DFT results

crystal	space group	system	experiment	functional	result
CdMg$_4$S$_4$Se	I$\bar{4}$m2	-1.5% biaxial strain in the (110) plane	-	DD-r2SCANH	calculated minimum direct band gap 4.571 eV
MgZnO$_2$ (magnesium zinc oxide)	Cmmm	-	MgZnO2 (alloy, P63mc): band gap = 4.5 eV (film)	PBEsol	calculated minimum direct band gap 1.990 eV
Al$_3$GaSb$_2$Bi$_2$	Fmm2	-	-	CAM-B3LYP+SOC	calculated minimum direct band gap 2.390 eV
Bi$_2$OS$_2$	P4/nmm	+2% biaxial strain in the (001) plane	Bi2OS2 (P4/nmm): optical gap = 0.99 eV (from a Tauc plot that assumes a direct transition, at an unstated temperature, by diffuse reflectance, on a powder)	LDA	calculated minimum direct band gap 0.819 eV
In$_2$AlGaS$_4$ (indium aluminum gallium sulfide)	P1	-	-	PBEsol	calculated minimum direct band gap 0.976 eV
TlInSeCl$_6$	I$\bar{4}$	-2.4% uniaxial strain along [001]	-	evGW@r2SCAN	calculated minimum direct band gap 4.612 eV
InGa$_2$P$_3$ (indium gallium phosphide)	Pmm2	on the lattice of InGa2As3	-	HSE06	calculated minimum direct band gap 1.245 eV
bismuth sulfobromide	P2$_1$/m	+1.6% biaxial strain in the (100) plane, other dimensions held	BiSBr (Pnma): smallest direct gap = 2.03 eV (film, photothermal deflection spectroscopy)	DD-r2SCANH	calculated minimum direct band gap 3.016 eV
SnSiO4	I-4	-3.6% uniaxial strain along [100], other dimensions held	-	r²SCAN	calculated minimum direct band gap 4.194 eV
CuPt-ordered InAlP$_2$	-	-1% biaxial strain in the (0001) plane	Al0.5In0.5P (alloy, F-43m): smallest direct gap = 2.69 eV (film, 5 K)	rev-vdW-DF2	calculated minimum direct band gap 1.477 eV
Al4P3Sb	I-42m	-	-	r2SCAN+SOC	calculated minimum direct band gap 1.441 eV
MgZn$_5$Te$_6$ (magnesium zinc telluride)	P3m1	-	-	AM05	calculated minimum direct band gap 1.264 eV
Mg3ZnO4	R-3m	+1.6% uniaxial strain along [1-100]	-	HSE06	calculated minimum direct band gap 5.119 eV
barium disulfide	Immm	+3.6% biaxial strain in the (010) plane	-	GLLB-SC	calculated minimum direct band gap 2.555 eV
tetragonal perovskite lead titanate	-	+3% shear strain between [110] and [001]	-	HSE06	calculated minimum direct band gap 3.962 eV; strain energy E$_s$ 1.678 meV per atom; shear stress τ 1.324 GPa
beryllium telluride	P4$_2$/mnm	-	BeTe (zinc blende, F-43m): smallest direct gap = 4.1 eV (300 K, optical reflection)	mTASK	calculated minimum direct band gap 3.580 eV